Simulation summary

Experimentally, LaNbO4 (C2/c) has a band gap of 4.35 eV (monoclinic fergusonite, powder, UV-vis diffuse reflectance). With DD-RSH-CAM, we obtain for m-LaNbO4 a theoretical widest DOS gap near the Fermi level EF of 6.634 eV and a theoretical energy gap between occupied and unoccupied states of 6.634 eV.
With r2SCAN, we obtain for Ti2CoNi2Si4 (space group P3m1) a cell length a of 3.854 Å, a lattice parameter c of 9.608 Å, a calculated density of 5.164 g/cm^3, a nearest-neighbor distance averaged over all atoms of 2.351 Å and a shortest nearest-neighbor distance of 2.319 Å.
With PBEsol, we obtain for an Al dopant on a Hg site in HgWO4 (mercury tungsten oxide) (space group C2/c) (sublattice concentration 1/4) a theoretical widest DOS gap near the Fermi level EF of 2.234 eV and a theoretical energy gap between occupied and unoccupied states of 0.000 eV.
Calculations on a Li dopant on a B site (5-fold site) in MgB4 (magnesium boride) (space group Pnma) (sublattice concentration 1/32) with HSE06 yield a substitution energy of 4.05 eV.
Calculations on intermetallic Zn3Al(110) surface (space group P4/mmm) (film thickness 7.8 Å) with PBEsol (remark: doubtful) yield a vacuum work function of 4.53 eV.
With MACE-MPA-0 (machine-learned potential), we obtain for LaAgInGa (space group F-43m) a ΔHf of -0.42 eV atom⁻¹.
Calculations on intermetallic Ca2RuZn6(0001) surface (space group P-3m1) (film thickness 5.8 Å) with PBEsol yield a density of electronic states g(E) within roughly 0.2 eV on either side of the Fermi level of 0.597 states/eV per atom.
With r2SCAN, we obtain for Co substituting for Fe (next to 3 Fe and 5 Si) in Fe11Si5 (space group Pm-3m) (1 in 22) a density of electronic states g(E) within roughly 0.4 eV on either side of the Fermi level of 0.654 states/eV per atom, a near-EF spin polarization of -1.84 %, a total spin magnetic moment of the cell of 30.43 μB and a highest spin moment of any atom of 2.806 μB.
With r2SCAN+rVV10, we obtain for a neutral Li interstitial in CoMnO3 (space group R-3) (40-atom cell, from the pure elements) (remark: doubtful: it includes the strain energy of another functional's geometry) a formation energy of -1.44 eV.
With HSE06, we obtain for Ta substituting for Nb in HfNbCS (space group P-6m2) (1 in 8) a density of electronic states g(E) within roughly 0.4 eV on either side of the Fermi level of 0.276 states/eV per atom.
With r2SCAN, we obtain for intermetallic Ti2Cr(101) surface (space group I4/mmm) (film thickness 5.8 Å) a vacuum work function of 3.37 eV.
Calculations on L10 VPt(110) surface (film thickness 13.2 Å) with HSE06 yield a theoretical VBM–CBM gap of 0.00 eV.